According to MACE-MPA-0 (machine-learned potential), tetragonal ZrTaRu [#107] has a cell volume per atom of 17.8 Å^3/atom. At the r2SCAN level, tetragonal V<sub>2</sub>Mn<sub>3</sub>Al [#123] (remark: doubtful) shows a cell volume per atom of 13.7 Å^3/atom. At the rev-vdW-DF2 level, triclinic Hf<sub>2</sub>ZrS<sub>5</sub>Te [#1] shows a cell volume per atom of 24.0 Å^3/atom. According to r2SCAN, tetragonal Mn<sub>5</sub>ZnGa<sub>2</sub> [#139] (remark: doubtful) has a cell volume per atom of 14.2 Å^3/atom. According to PBEsol, triclinic TiCrCo<sub>10</sub> [#1] (remark: doubtful) has a cell volume per atom of 10.6 Å^3/atom. According to LDA, monoclinic As<sub>2</sub>SeSBr<sub>2</sub> [#6] has a cell volume per atom of 24.4 Å^3/atom. According to HSE06, tetragonal Ag<sub>5</sub>ZnP [#123] has a cell volume per atom of 17.9 Å^3/atom. According to HSE06, tetragonal ordered BaPbHf<sub>1.5</sub>Zr<sub>0.5</sub>O<sub>6</sub> [#115] has a cell volume per atom of 14.4 Å^3/atom. According to PET-OMAD-S (machine-learned potential), tetragonal MgTl<sub>2</sub>SiTe<sub>4</sub> [#121] has a cell volume per atom of 30.2 Å^3/atom. At the PBEsol level, cubic Rb<sub>2</sub>AgRhCl<sub>6</sub> [#225] shows a cell volume per atom of 24.3 Å^3/atom. At the vdW-DF level, rhombohedral Tl<sub>2</sub>InTiCl<sub>6</sub> [#148] shows a cell volume per atom of 31.2 Å^3/atom. At the PBEsol level, monoclinic In<sub>5</sub>NAs<sub>2</sub>Sb<sub>2</sub> [#8] shows a cell volume per atom of 27.9 Å^3/atom. At the MACE-MPA-0 (machine-learned potential) level, monoclinic Pb<sub>3</sub>Zn<sub>2</sub>S<sub>5</sub> [#12] shows a cell volume per atom of 25.8 Å^3/atom. At the HSE06 level, orthorhombic ordered Zr<sub>2.5</sub>Ti<sub>1.5</sub>PdAu [#44] shows a cell volume per atom of 19.1 Å^3/atom. According to PET-OMAD-S (machine-learned potential), Ga2AlAsSe3 [Cm] has a cell volume per atom of 24.1 Å^3/atom. At the HSE06 level, orthorhombic Cs<sub>2</sub>AgAs [#63] shows a cell volume per atom of 37.7 Å^3/atom. According to PBEsol, monoclinic Ti<sub>8</sub>ZnSb<sub>2</sub> [#12] has a cell volume per atom of 17.1 Å^3/atom. At the r2SCAN level, tetragonal TiAl [#141] shows a cell volume per atom of 16.2 Å^3/atom. At the PBEsol level, tetragonal ordered Zr<sub>4</sub>NiAl<sub>0.5</sub>Ga<sub>0.5</sub> [#89] shows a cell volume per atom of 18.9 Å^3/atom. According to PBEsol, monoclinic TaP [#11] has a cell volume per atom of 14.9 Å^3/atom. At the r²SCAN+D3(BJ)-ATM level, monoclinic La<sub>3</sub>CuO<sub>6</sub> [#10] shows a cell volume per atom of 14.7 Å^3/atom. According to HSEsol, monoclinic Ni<sub>2</sub>V<sub>2</sub>O<sub>7</sub> [#15] (remark: not the ground state) has a cell volume per atom of 12.9 Å^3/atom. As measured, Ni2V2O7 (P21/c) has a volume of 11.33 Å³/atom (diffraction). According to r2SCAN, Pb4GeTe5 [R-3m] has a cell volume per atom of 33.2 Å^3/atom. According to r2SCAN, tetragonal Sc<sub>3</sub>Ir<sub>2</sub>Sn [#123] has a cell volume per atom of 18.8 Å^3/atom. According to r2SCAN, trigonal ordered Sr<sub>0.5</sub>Ca<sub>0.5</sub>ZnSn [#156] (remark: doubtful: it relaxed to a cell whose proportions differ from the given one's by over 8%) has a cell volume per atom of 26.6 Å^3/atom. According to r2SCAN, orthorhombic NaIO<sub>3</sub> [#62] has a cell volume per atom of 14.8 Å^3/atom. In experiments on it, the volume is 14.94 Å³/atom (diffraction). At the PBEsol level, tetragonal Sr<sub>2</sub>AgCuO<sub>4</sub> [#123] shows a cell volume per atom of 13.8 Å^3/atom. At the PBEsol level, hexagonal La<sub>3</sub>RhAl<sub>3</sub>Sn<sub>2</sub> [#189] shows a cell volume per atom of 23.9 Å^3/atom. At the r2SCAN level, cubic Ba<sub>4</sub>As<sub>2</sub>S [#227] shows a cell volume per atom of 44.3 Å^3/atom. According to r²SCAN+D3(BJ)-ATM, RbMo3Se3 [P63/m] has a cell volume per atom of 23.9 Å^3/atom. At the PBEsol level, tetragonal Ba<sub>2</sub>SrIn [#82] shows a cell volume per atom of 45.5 Å^3/atom. At the PBEsol level, tetragonal LiSrBi [#129] shows a cell volume per atom of 28.5 Å^3/atom.